Simulation summary

FeBi2F8 in C2/m, no. 12 (under biaxial strain of +1.5% in the (001) plane) was studied in DFT-LDA, where its maximum atom-resolved spin moment equals 3.610 Bohr magnetons.

CsFe2P2 in I4/mmm, no. 139 (keeping the CsFe2As2 lattice) was studied in r2SCAN meta-GGA (remark: doubtful), where its maximum atom-resolved spin moment equals 1.077 Bohr magnetons.

Within HSE06 hybrid DFT, NiV2MoO6 in R3 (remark: not the ground state) is found to have a maximum atom-resolved spin moment of 1.812 Bohr magnetons.

Within TM, GdYO4 in Cm, no. 8 (keeping the LuYO4 lattice) is found to have a maximum atom-resolved spin moment of 6.744 Bohr magnetons.

MoPO4 in Cmcm, no. 63 (at p = 15 GPa) was studied in r²SCAN0 (remark: not the ground state), where its maximum atom-resolved spin moment equals 2.612 Bohr magnetons.

NaMnHf2F11 in C2/m was studied in r2SCAN meta-GGA, where its maximum atom-resolved spin moment equals 4.650 Bohr magnetons.

Within HSE06 hybrid DFT, trirutile-type MnSb2O6 (remark: not the ground state) is found to have a maximum atom-resolved spin moment of 4.560 Bohr magnetons. Experimentally, MnSb2O6 (P321) has an ordered moment of 4.6 μB (for Mn, at 2.6 K, by neutron diffraction, on a powder).

Mn3FePb2F12 in C2, no. 5 was studied in r²SCAN+rVV10, where its maximum atom-resolved spin moment equals 4.414 Bohr magnetons.

Within DFT-LDA, PbMn2Cl6 in P-31m, no. 162 (-1% uniaxial strain parallel to [0001]) is found to have a maximum atom-resolved spin moment of 4.256 Bohr magnetons, a spin-orbit-induced magnetic anisotropy energy (positive for an easy axis) of -0.047 meV per atom, a MAE density (easy axis if positive) of -0.304 MJ/m³ and an orbital contribution to the magnetic moment of the most magnetic element of 0.009 Bohr magnetons.

Within SOGGA, RuPt6Ni in P4/mmm (on the lattice of RuIr6Ni) (remark: doubtful) is found to have a maximum atom-resolved spin moment of 0.339 Bohr magnetons.

CrGeO3 in Pmma, no. 51 (ferromagnetic (100) planes stacked antiferromagnetically) was studied in r²SCAN+rVV10, where its maximum atom-resolved spin moment equals 3.203 Bohr magnetons and its energy relative to the FM-initialized state equals -20.18 meV per Cr atom.

Within HSE06 hybrid DFT, BaRuPtO6 in P-31c, no. 163 is found to have a maximum atom-resolved spin moment of 1.723 Bohr magnetons.

Within rev-vdW-DF2, CuAs2O6 in P-1, no. 2 (-0.8% uniaxial strain parallel to [010]) is found to have a maximum atom-resolved spin moment of 0.567 Bohr magnetons, an E_strained − E_unstrained of 0.456 meV per atom and a uniaxial stress (+ tensile, − compressive) of -1.055 GPa.

VSe in P6_3/mmc, no. 194 was studied in HSE06 hybrid DFT (remark: not the ground state), where its maximum atom-resolved spin moment equals 2.738 Bohr magnetons.

Within PBEsol+U, Ag2MnSeO6 in R3, no. 146 (parallel spins) is found to have a maximum atom-resolved spin moment of 2.605 Bohr magnetons.

Within DFT (PBEsol), FePd3B4 in Pmm2, no. 25 (↑↑↓) is found to have a maximum atom-resolved spin moment of 1.280 Bohr magnetons, an electronic density of states near the Fermi level (within about 0.4 eV) of 0.390 states/eV per atom and a spin polarization near EF of -7.79 %.

Within DFT (PBEsol), AgFeO2 in P6_3/mmc, no. 194 (UUDD spin arrangement) is found to have a maximum atom-resolved spin moment of 1.066 Bohr magnetons, an energy relative to the FM-initialized state of 9.357 meV per Fe atom and an electronic density of states near the Fermi level (within about 0.4 eV) of 0.682 states/eV per atom.

Within TM, CrGaSe3 in P2_1/m, no. 11 (ferromagnetic (010) planes stacked antiferromagnetically) is found to have a maximum atom-resolved spin moment of 2.951 Bohr magnetons.

Within PBEsol+SOC, Co2FeSi in Fm-3m is found to have a maximum atom-resolved spin moment of 2.668 Bohr magnetons and a magnitude of the largest atomic orbital magnetic moment of 0.068 Bohr magnetons. Experimentally, it has an ordered moment of 2.6 μB (L2_1 full Heusler, for Fe, 300 K, XMCD at L2).

MoSbF6 in P-3, no. 147 was studied in r²SCANh (remark: not the ground state), where its maximum atom-resolved spin moment equals 2.604 Bohr magnetons.

Within Hartree-Fock, Mn3WO6 in R-3, no. 148 (-1.5% [11-20] uniaxial strain, lateral dimensions fixed) (remark: not the ground state) is found to have a maximum atom-resolved spin moment of 4.726 Bohr magnetons. When unstrained Mn3WO6 (Ni3TeO6-type, R3) is measured, the ordered moment is 4.4 μB (for Mn, 5 K, neutron powder diffraction).

MnS in P4_2/mnm, no. 136 (keeping the CdS lattice) was studied in HSE06 hybrid DFT, where its maximum atom-resolved spin moment equals 4.574 Bohr magnetons. Experimentally, unstrained MnS (α, Fm-3m) has an ordered moment of 5 μB (for Mn, low temperature, neutron diffraction).

Within AM05, Ba2RuBiO6 in Fm-3m (remark: not the ground state) is found to have a maximum atom-resolved spin moment of 1.482 Bohr magnetons.

LiLa2RuO6 in P21/c was studied in optB88-vdW, where its maximum atom-resolved spin moment equals 1.790 Bohr magnetons. As measured, LiLa2RuO6 (P21/c) has an ordered moment of 2.2 μB (powder, for Ru, neutron diffraction).

Within B1WC, Cs2NaMnH6 in P-3m1, no. 164 (+3% equibiaxial strain in (0001), other strain components zero) is found to have a maximum atom-resolved spin moment of 2.106 Bohr magnetons.

Within WC, CrGaB2O6 in R-3 is found to have a maximum atom-resolved spin moment of 2.684 Bohr magnetons, a spin-orbit-induced magnetic anisotropy energy (positive for an easy axis) of -0.007 meV per atom, a MAE density (easy axis if positive) of -0.131 MJ/m³ and an orbital contribution to the magnetic moment of the most magnetic element of -0.037 Bohr magnetons.

FeS2I in C2/m, no. 12 was studied in HSE06 hybrid DFT, where its maximum atom-resolved spin moment equals 1.153 Bohr magnetons.

NiO in Fm-3m, no. 225 was studied in HSE06 hybrid DFT (remark: not the ground state), where its maximum atom-resolved spin moment equals 1.736 Bohr magnetons. Measurements on NiO (Fm-3m) find an ordered moment of 1.94 μB (for Ni, at 2 K, by neutron diffraction, on a powder).

PdNiF6 in R-3, no. 148 (parallel spins) was studied in r2SCAN meta-GGA, where its maximum atom-resolved spin moment equals 1.698 Bohr magnetons.

NaMnO2 in P-1, no. 2 (keeping the AgMnO2 lattice) was studied in DFT (PBEsol), where its maximum atom-resolved spin moment equals 3.370 Bohr magnetons. Experiment gives unstrained NaMnO2 (P-1) an ordered moment of 2.92 μB (for Mn, neutron powder diffraction).

Cu2NiSnO4 in P2/m (spins up-down-up-down) was studied in DFT (PBEsol), where its maximum atom-resolved spin moment equals 1.483 Bohr magnetons and its magnetic energy difference E − E(FM start) equals -16.04 meV per Ni atom.

Within LDA+U, wolframite NiWO4 is found to have a maximum atom-resolved spin moment of 1.770 Bohr magnetons. When it is measured, the ordered moment is 2.25 μB (single crystal, for Ni, single-crystal neutron diffraction).